Calculated properties

B2 RuAl (Pm-3m) | DFT-LDA | density of states within about 0.2 eV of the Fermi level 0.757 states/eV per atom | mean Fermi velocity 5.803 10⁵ m/s
PdNi5 (Cmmm) | DFT (r2SCAN) | density of states within about 0.2 eV of the Fermi level 1.263 states/eV per atom | spin polarisation near the Fermi level -76.56 % | largest spin moment on one atom 0.835 μB
La2InSi2 (Immm) | DFT-LDA | density of states within about 0.2 eV of the Fermi level 0.617 states/eV per atom
Sr-Al-Pd-Ga compound SrAlPd2Ga (I-4m2) | r2SCAN+rVV10 | density of states within about 0.2 eV of the Fermi level 0.470 states/eV per atom
Cu-Ag-In compound Cu3AgIn (Cm), at p = 5 GPa | vdW-DF3-opt1 | density of states within about 0.2 eV of the Fermi level 0.274 states/eV per atom
A15 Nb3In, at p = 3 GPa | HISS (remark: doubtful: differences from other cells or methods may come from unequal k-meshes, smearings or other settings) | density of states within about 0.2 eV of the Fermi level 1.175 states/eV per atom
NbWTi2Si4 (niobium tungsten titanium silicide) (Pmm2) | hybrid DFT (HSE06) | density of states within about 0.2 eV of the Fermi level 0.400 states/eV per atom
Nb-Zn-Sn compound NbZn6Sn (P4/mmm) | DFT (r2SCAN) | density of states within about 0.2 eV of the Fermi level 0.380 states/eV per atom
Ca-Zr-Ir compound CaZrIr2 (P4/mmm), -4.5% biaxial strain parallel to (001) | hybrid DFT (HSE06) (remark: doubtful) | density of states within about 0.2 eV of the Fermi level 0.285 states/eV per atom | mean Fermi velocity 8.521 10⁵ m/s
Zn-Cu compound ZnCu7 (Fm-3m) | DFT (PBEsol) | density of states within about 0.2 eV of the Fermi level 0.311 states/eV per atom
Ti-Pd-Au compound TiPdAu (I4mm), -1.5% biaxial strain parallel to (110), zero out-of-plane strain | hybrid DFT (HSE06) | density of states within about 0.2 eV of the Fermi level 0.328 states/eV per atom | mean Fermi velocity 5.342 10⁵ m/s | energy relative to the unstrained cell 10.27 meV/atom | mean in-plane stress, positive in tension -7.266 GPa
Sc-Rh-Zn compound Sc2RhZn3 (R-3m) | HLE17 | density of states within about 0.2 eV of the Fermi level 0.898 states/eV per atom
YNi2Ga (R-3m) | hybrid DFT (HSE06) | density of states within about 0.2 eV of the Fermi level 0.469 states/eV per atom | mean Fermi velocity 6.007 10⁵ m/s | shear modulus (Hill average) 44.14 GPa | Young's modulus (Hill average) 115.2 GPa | elastic constant C11 202.6 GPa | elastic constant C12 84.76 GPa
BaRh2Sn (R-3m) | hybrid DFT (HSE06) | density of states within about 0.2 eV of the Fermi level 0.396 states/eV per atom | mean Fermi velocity 6.051 10⁵ m/s
Ti (P6/mmm), uniaxial strain ∥ [0001]: +1.5% | DFT-LDA | density of states within about 0.2 eV of the Fermi level 1.049 states/eV per atom | mean Fermi velocity 2.311 10⁵ m/s | energy relative to the unstrained cell 2.427 meV/atom | uniaxial stress, positive in tension 3.368 GPa
Ba2Zn2SiGe (P-6m2), lattice parameters set to Ba2Zn2SiSn values | hybrid DFT (HSE06) | density of states within about 0.2 eV of the Fermi level 0.092 states/eV per atom
Ti2CN (Pnnm) | DFT (PBEsol) | density of states within about 0.2 eV of the Fermi level 0.449 states/eV per atom
Zr2VC (P-6m2), on the lattice of Zr2TiC | BEEF-vdW | density of states within about 0.2 eV of the Fermi level 1.223 states/eV per atom
Mo-Al compound Mo2Al (P63/mmc) | vdW-DF-cx | density of states within about 0.2 eV of the Fermi level 0.825 states/eV per atom
Hg2Be3S3Te2 (R3m) | DFT (r2SCAN) | density of states within about 0.2 eV of the Fermi level 0.043 states/eV per atom
GdSnN (gadolinium tin nitride) (P4/nmm), at p = 0.5 GPa | hybrid DFT (HSE06) | density of states within about 0.2 eV of the Fermi level 0.369 states/eV per atom | spin polarisation near the Fermi level 38.61 % | largest spin moment on one atom 6.929 μB
TiZrIn (I4mm), on the lattice of ScZrIn | N12 | density of states within about 0.2 eV of the Fermi level 0.941 states/eV per atom | mean Fermi velocity 2.751 10⁵ m/s
Ba-Ag-Ga compound BaAg2Ga3 (P6/mmm), lattice parameters set to BaAg2Sn3 values | optB88-vdW | density of states within about 0.2 eV of the Fermi level 0.573 states/eV per atom
AgAl4 (R-3m) | DFT (PBEsol) | density of states within about 0.2 eV of the Fermi level 0.316 states/eV per atom | Drude plasma energy (mean over directions) 8.776 eV | Drude plasma energy (in the basal plane) 8.936 eV | Drude plasma energy (along c) 8.447 eV | resistivity times mean free path, ρλ (mean over directions) 8.032 10⁻¹⁶ Ω m² | resistivity times mean free path, ρλ (in the basal plane) 7.827 10⁻¹⁶ Ω m²
Ta-Nb-Mo compound TaNb3Mo4 (Pmmm), +1.6% axial strain along [010] at fixed cross-section | DFT-LDA | density of states within about 0.2 eV of the Fermi level 0.630 states/eV per atom
Nb-Ru-Mo compound Nb2RuMo (C2/m) | hybrid DFT (HSE06) | density of states within about 0.2 eV of the Fermi level 0.561 states/eV per atom | mean Fermi velocity 6.508 10⁵ m/s
Zr2Nb2CB3 (Cmmm) | vdW-DF3-opt2 | density of states within about 0.2 eV of the Fermi level 0.259 states/eV per atom
Pd-Au-Ni-In compound PdAuNiIn (Pmmm) | HSEsol+SOC | density of states within about 0.2 eV of the Fermi level 0.178 states/eV per atom | mean Fermi velocity 5.802 10⁵ m/s
In (I4/mmm), +3% biaxial strain in the (100) plane, other dimensions held | r2SCAN+SOC | density of states within about 0.2 eV of the Fermi level 0.420 states/eV per atom | mean Fermi velocity 15.76 10⁵ m/s | Drude plasma energy (mean over directions) 10.07 eV | resistivity times mean free path, ρλ (mean over directions) 7.912 10⁻¹⁶ Ω m² | mean in-plane stress, positive in tension 2.357 GPa [measured: unstrained In (I4/mmm): plasma energy = 10.9 eV (unrestricted Drude plus two-Lorentz fit)]
Ca2CoO3 (calcium cobalt oxide) (P-3m1) | r2SCAN+rVV10 (remark: doubtful: the run may have ended in a false, metastable or unconverged electronic or spin state) | density of states within about 0.2 eV of the Fermi level 0.847 states/eV per atom | spin polarisation near the Fermi level -100 %
Ta-Nb compound TaNb (Fd-3m) | HSE12s | density of states within about 0.2 eV of the Fermi level 1.171 states/eV per atom | mean Fermi velocity 6.259 10⁵ m/s
MgTaAu2 (I4/mmm), on the lattice of MgTaIr2 | OFR2 | density of states within about 0.2 eV of the Fermi level 0.507 states/eV per atom | mean Fermi velocity 5.288 10⁵ m/s